{"compound": "BaSr5SO3Te2", "space_group": "Cm", "method": "HSE", "computed min. direct gap [eV]": 2.103}
{"compound": "GeSi4C5", "space_group": "Imm2", "system": "on the lattice of SnSi4C5", "method": "DD-r2SCANH", "computed min. direct gap [eV]": 2.556}
{"compound": "Al2GaIn2As5", "space_group": "Imm2", "method": "HSE", "computed min. direct gap [eV]": 1.372}
{"compound": "In6P2AsSb3", "space_group": "P3m1", "method": "HISS+SOC", "remark": "doubtful: the gap is so narrow that the bands may be crossed or inverted", "computed min. direct gap [eV]": 0.016}
{"compound": "NaCaAlH6", "space_group": "F-43m", "method": "LDA (VWN)", "computed min. direct gap [eV]": 1.786}
{"compound": "CuYOSe", "space_group": "P4/nmm", "method": "HSE", "computed min. direct gap [eV]": 2.610, "experiment": "optical gap 2.58 eV (polycrystal, bulk)"}
{"compound": "ordered chalcopyrite SnZnP2", "system": "+1.5% [110] uniaxial strain", "method": "HSE", "computed min. direct gap [eV]": 1.620, "experiment": "unstrained SnZnP2 (I-42d): band gap 1.66 eV"}
{"compound": "10H-ZnS", "system": "+1.5% equibiaxial strain in (11-20)", "method": "HSE", "computed min. direct gap [eV]": 3.212, "experiment": "unstrained ZnS (F-43m): band gap 3.7 eV (295 K, optical transmission)"}
{"compound": "Rb3HCl2", "space_group": "P-3m1", "method": "DSH", "computed min. direct gap [eV]": 7.089}
{"compound": "ScCuTe2", "space_group": "R3m", "method": "evGW@r2SCAN", "computed min. direct gap [eV]": 1.853}
{"compound": "InLaO3", "space_group": "P6_3/mmc", "system": "+1.2% equibiaxial strain in (0001)", "method": "HSE", "computed min. direct gap [eV]": 3.961, "strain energy [meV per atom]": 2.322, "average in-plane normal stress (+ tensile, − compressive) [GPa]": 2.192}
{"compound": "GaTaO4", "space_group": "Cmmm", "system": "+1% uniaxial strain along [100]", "method": "HSE", "computed min. direct gap [eV]": 3.520}
{"compound": "Zn2PCl2", "space_group": "C2/m", "system": "on the lattice of Hg2PCl2", "method": "DD-RSH-CAM+SOC", "computed min. direct gap [eV]": 3.768}
{"compound": "Al2Cs2As2S", "space_group": "C2/m", "system": "at a pressure of 8 GPa", "method": "HSE", "computed min. direct gap [eV]": 2.322}
{"compound": "Al4ScCuO8", "space_group": "R3m", "method": "r2SCAN+D3(BJ)", "computed min. direct gap [eV]": 1.743}
{"compound": "Mg2HgZn2Te5", "space_group": "R3m", "method": "HSE", "computed min. direct gap [eV]": 1.477}